Computed values

crystal & symmetry & case & theory & remark & V/N [A^3/atom] & measured \\
\hline
NaVO₂ & #12 & - & SevenNet-0 (machine-learned potential) & - & 11.1 & - \\
B1 RbCl & - & - & PBE & - & 38.0 & volume 35.60 Å³/atom (diffraction) \\
HfSi₄Ge₅ & #8 & - & PBEsol & - & 22.4 & - \\
Mn3S2Se & I-4m2 & no spin & PBE & - & 16.4 & - \\
Sr2FeVO6 & P4/mmm & - & SevenNet-0 (machine-learned potential) & - & 12.1 & - \\
Mo2S3Se & Imm2 & +3% biaxial strain in the (001) plane & GFN1-xTB (tight binding) & doubtful: it relaxed to a cell whose proportions differ from the given one's by over 8% & 19.4 & - \\
TiMoNi₂Si₄ & #10 & - & PBE & - & 13.4 & - \\
K₃NaCr₂O₈ & #164 & biaxial ε∥ = -2%, (101̄0) plane & CHGNet 0.3.0 (machine-learned potential) & - & 16.7 & unstrained K3NaCr2O8 (P-3m1): volume 15.96 Å³/atom (diffraction) \\
BaSrRu2O6 & Imm2 & +0.5% biaxial strain in the (001) plane & PBE & - & 13.0 & - \\
Nb₃Sn & #221 & - & WC & - & 18.3 & Nb3Sn (Pm-3n): volume 18.33 Å³/atom (diffraction) \\
Hf₂Zr₃O₁₀ & #139 & biaxial ε∥ = +2%, (001) plane & PBEsol & - & 11.1 & - \\
α-quartz SiO2 & P3221 & - & rigid-ion Morse (force field) & - & 12.7 & volume 12.55 Å³/atom (diffraction) \\
sudburyite (PdSb) & P63/mmc & - & MACE-MPA-0 (machine-learned potential) & - & 21.1 & volume 20.10 Å³/atom (diffraction) \\
Ba₂TiVS₆ & #164 & - & PBE & - & 22.6 & - \\
CaGe₂ & #186 & biaxial ε∥ = +2%, (0001) plane & PET-MAD-S 1.6 (machine-learned potential) & - & 24.2 & - \\
Fe₂Pt₃Ni₃ & #99 & - & PET-OMat-S (machine-learned potential) & - & 13.0 & - \\
MgZnF4 & Cmmm & -1.5% biaxial strain in the (001) plane & PET-OMAD-S (machine-learned potential) & - & 11.1 & - \\
NaFeN & #186 & - & PBEsol & - & 12.4 & - \\
rhombohedral perovskite KNbO₃ & - & - & PET-OMAD-S (machine-learned potential) & - & 12.9 & KNbO3 (P4mm): volume 12.98 Å³/atom (diffraction) \\
Fe₃AuAlB₇ & #6 & - & PET-OMat-S (machine-learned potential) & - & 9.4 & - \\
InB3P4 & R3m & - & PET-OMAD-S (machine-learned potential) & - & 14.4 & - \\
CoNiSi₂ & #31 & biaxial ε∥ = +3%, (100) plane & PBEsol & - & 11.7 & - \\
In₄Al₂P₃Sb₃ & #8 & - & PBEsol & - & 27.8 & - \\
GaB5N3P3 & Amm2 & - & GFN1-xTB (tight binding) & doubtful: it relaxed to a cell whose proportions differ from the given one's by over 8% & 12.9 & - \\